Simulation summary

| compound | space group | functional | remark | heat of formation [eV atom⁻¹] | measured |
|---|---|---|---|---|---|
| Li<sub>9</sub>NS<sub>3</sub> | Pm-3m, #221 | LAK | - | -1.18 | - |
| hafnium lead carbide MAX phase | - | DFT-LDA | doubtful: it includes the strain energy of another functional's geometry | -0.73 | - |
| MgPb<sub>4</sub>S<sub>3</sub>Se<sub>2</sub> | R3m, #160 | HSE06 hybrid DFT | - | -0.61 | - |
| Ta<sub>2</sub>Ru | P-3m1, #164 | RPA@PBEsol | doubtful: it includes the strain energy of another functional's geometry | -0.32 | - |
| Sc2SiSe | R-3m | optB88-vdW | doubtful: it includes the strain energy of another functional's geometry | -1.29 | - |
| orthorhombic AgCNS | Pnnm, #58 | r2SCAN meta-GGA | - | 0.17 | AgCNS (thiocyanate, C2/c): formation enthalpy 21 kcal/mol (298 K) |
| GePS | C2/m, #12 | rev-vdW-DF2 | - | 0.02 | - |
| orthorhombic Cd3SSeTe | Imm2, orthorhombic | PET-OMAD-S (machine-learned potential) | - | -0.40 | - |
| Hg<sub>3</sub>Zn<sub>5</sub>S<sub>7</sub>Se | P3m1, #156 | MS2 | doubtful: it includes the strain energy of another functional's geometry | -0.52 | - |
| Y<sub>4</sub>AsP<sub>2</sub>Se | P2/m, #10 | PET-MAD-S 1.6 (machine-learned potential) | - | -1.96 | - |
| permingeatite (Cu<sub>3</sub>SbSe<sub>4</sub>) | - | BLYP | doubtful: it includes the strain energy of another functional's geometry | -0.19 | formation enthalpy -178 kJ/mol (at 298 K, by electromotive force measurements) |
| CaCoRuGe2 | C2 | DFT (PBEsol) | - | -0.51 | - |
| Rh2CoAl3 | Cmmm | DFT-LDA | doubtful: it includes the strain energy of another functional's geometry | -0.95 | - |
| AgMg<sub>5</sub> | I4/mcm, #140 | HSE06 hybrid DFT | - | -0.01 | - |
| Pb<sub>2</sub>SrCaS<sub>4</sub> | P2/m, #10 | r2SCAN meta-GGA | - | -1.55 | - |
| AuCu<sub>4</sub>In | Cmmm, #65 | AM05 | doubtful: it includes the strain energy of another functional's geometry | -0.04 | - |
| zinc-blende tungsten monocarbide | - | DFT-LDA | doubtful: it includes the strain energy of another functional's geometry | 0.51 | WC (P-6m2): formation enthalpy -38.09 kJ/mol (298 K) |
| Hf2VC2N | Imm2 | RPA@r2SCAN | - | -1.05 | - |
| LaLuAl<sub>2</sub>O<sub>6</sub> | P-3m1, #164 | DFT-LDA | doubtful: it includes the strain energy of another functional's geometry | -3.45 | - |
| CuGaTi<sub>2</sub>S<sub>6</sub> | R3, #146 | r2SCAN meta-GGA | doubtful: it includes the strain energy of another functional's geometry | -1.04 | - |
| BaIrAlO6 | P-31c | SevenNet-l3i5 (machine-learned potential) | - | -1.75 | - |
| Cs<sub>2</sub>PbCl<sub>4</sub> | C2/m, #12 | r2SCAN meta-GGA | - | -1.89 | - |
| tetragonal Bi2NiO6Ru | P4/mmm, tetragonal | r2SCAN meta-GGA | - | -0.98 | - |
| Ti<sub>4</sub>Mn<sub>2</sub>Ir<sub>4</sub>NiPtAl<sub>4</sub> | I-42m, #121 | r2SCAN meta-GGA | - | -0.88 | - |
| W<sub>2</sub>NbSe<sub>4</sub>Te<sub>2</sub> | P3m1, #156 | rVV10 | - | -0.35 | - |
| Ta<sub>2</sub>Ni<sub>2</sub>Au | P4/mbm, #127 | DFT (PBEsol) | - | -0.23 | - |
| Si<sub>2</sub>Te<sub>5</sub> | C2/m, #12 | r2SCAN meta-GGA | - | 0.10 | - |
| Ba<sub>6</sub>Mo<sub>3</sub>O<sub>14</sub> | P3, #143 | OFR2 | doubtful: it includes the strain energy of another functional's geometry | -2.58 | - |
| CaCo<sub>2</sub>P<sub>2</sub> | I4/mmm, #139 | optPBE-vdW | - | -0.85 | - |
| Sn<sub>2</sub>HgSeTe<sub>2</sub> | I4/mmm, #139 | SevenNet-l3i5 (machine-learned potential) | - | -0.25 | - |
| Zr<sub>3</sub>Ru<sub>3</sub>Ge<sub>2</sub>Si | P-62m, #189 | optB88-vdW | doubtful: it includes the strain energy of another functional's geometry | -0.77 | - |
| Pd<sub>5</sub>CuAg<sub>4</sub> | P4/mmm, #123 | r2SCAN meta-GGA | - | -0.07 | - |